DFT results

PBE+D3(BJ) run on tin(II) oxide (SnO) [Pmn2_1] finished: hole mass (harmonic mean over directions) = 0.895 m_e
WC run on TaNbAl6 [Cmmm], -2.25% biaxial strain in the (010) plane finished: volume = 15 Å³ per atom
GGA-PBE run on Sc3InN4 [R-3m], +1.6% biaxial strain in the (0001) plane finished: volume = 12 Å³ per atom
GGA-PBE run on monoclinic LiYO2 [P21/c], -1.2% biaxial strain in the (001) plane finished: mean electron mass = 0.48 electron masses
r²SCAN run on SrPbSn2O6 [P4/mmm] (remark: doubtful) finished: hole mass (harmonic mean over directions) = 1.367 m_e
DFT-LDA run on alpha-PbO2 [Pbcn], +1% biaxial strain in the (100) plane (remark: doubtful: it relaxed to a cell whose proportions differ from the given one's by over 8%; without LO-TO splitting) finished: top optical phonon = 591 cm⁻¹ [measured: unstrained PbO2 (P42/mnm): highest zone-centre phonon 653 cm⁻¹ (Raman)]
PBE+D3(BJ) run on AuTeI [P21/c], -3% biaxial strain in the (010) plane finished: energy relative to the unstrained cell = 5.238 meV/atom, mean in-plane stress, positive in tension = -0.872 GPa
WC run on L12 Fe3Ni, +0.5% uniaxial strain along [001] finished: calculated band gap = 0.0 eV
GGA-PBEsol run on Al5BN6 [P3m1] finished: volume = 10 Å³ per atom
PET-MAD-S 1.6+D3(BJ) (machine-learned potential) run on PbMgSe2 [P3m1] finished: energy of formation = -0.9 eV per atom
PET-OMat-S (machine-learned potential) run on Li2FeCoP2 [P-4m2] finished: volume = 13 Å³ per atom
GGA-PBEsol run on trigonal tellurium [P3_121], +2% biaxial strain in the (0001) plane finished: volume = 32 Å³ per atom [measured: unstrained Te (P3121): volume 33.99 Å³/atom (diffraction)]
GGA-PBE run on Pb4S2SeTe [I-4m2] (remark: doubtful: the gap is so narrow that the bands may be inverted) finished: mean electron mass = 0.15 electron masses
HSEsol run on Rb2SnBr3I3 [Fmm2], on the lattice of Cs2SnBr3I3 finished: calculated band gap = 1.3 eV
GGA-PBEsol run on Ba2TiSnO6 [P4/mmm], at 4 GPa finished: lattice constant a = 5.689 Å, lattice constant c = 4.041 Å, density = 6.822 g/cm³, mean distance to the nearest neighbour = 2.153 Å
DFT-LDA run on antifluorite Mg2Ge [Fm-3m], on the lattice of Mg2Si finished: shear modulus (Hill average) = 48.61 GPa, Young's modulus (Hill average) = 114.6 GPa, elastic constant C11 = 123.7 GPa, elastic constant C12 = 27.29 GPa, elastic constant C44 = 48.88 GPa, Poisson's ratio (Hill average) = 0.179 [measured: unstrained Mg2Ge (Fm-3m): shear modulus 46.8 GPa (Voigt average from measured stiffnesses), C11 117.9 GPa (sound velocities), C12 23 GPa (sound velocities), C44 47 GPa (single crystal, 298 K, adiabatic)]